DFT results

- Tl2MnSnTe4 [I-42m]: HSE06 calculated energy band gap 0.91 eV
- Pt₃Fe₅ [Cmmm, #65]: r2SCAN calculated energy band gap 0.00 eV
- perovskite URbO₃: r2SCAN calculated energy band gap 1.64 eV
- ZnAg₂GeTe₄ [I4̄, #82]: HSE06+D3 calculated energy band gap 1.05 eV
- thallium bismuth ditelluride [R3̄m, #166]: HSE06 (remark: without spin-orbit coupling) calculated energy band gap 0.67 eV
- Ba3Sr4O7 [C2/m]: HSE06 calculated energy band gap 4.07 eV
- CrCuTeO₆ [P4₂nm, #102]: r2SCAN calculated energy band gap 0.00 eV
- Ca2ZrTiSi2O10 [P-1]: HSE06 calculated energy band gap 5.02 eV
- thortveitite-type scandium digermanate: HSE06 calculated energy band gap 6.34 eV
- Cd₂RaP₂ [P3̄m1, #164]: HSE06 calculated energy band gap 1.24 eV
- wolframite-type manganese(II) molybdate [P2/c, #13]: HSE06 calculated energy band gap 2.81 eV
- GaCuZr₄ [I422, #97]: r2SCAN calculated energy band gap 0.00 eV
- SrC₄H₄O₆·H₂O [P2₁, #4]: HSE06 calculated energy band gap 6.52 eV
- Ba8As5H [C2]: HSE06 calculated energy band gap 1.83 eV
- Sr₅B₃O₉Br [C222₁, #20]: PBE0 calculated energy band gap 6.34 eV
- GaBiCa₂O₆ [R3, #146]: HSE06 calculated energy band gap 2.50 eV
- KLi2Sb [Fm-3m]: HSE06 calculated energy band gap 2.03 eV
- V3AsTe3 [P63/m], no spin: r2SCAN+rVV10 calculated energy band gap 0.00 eV
- SnPdZr [P6₃/mmc, #194]: r2SCANh calculated energy band gap 0.00 eV
- Mg2ZnS3 [Cmc21]: HSE06 calculated energy band gap 4.25 eV
- LiRbBr₂ [Cmcm, #63]: HSE06 calculated energy band gap 5.57 eV
- BiMgO3 [R3]: HSE06 calculated energy band gap 1.96 eV
- LiAsSe₂ [Cc, #9]: HSE06 calculated energy band gap 1.12 eV [experiment: band gap = 1.11 eV (powder)]
- BaBe₂P₂O₈ [P3̄m1, #164]: r2SCAN0 calculated energy band gap 7.86 eV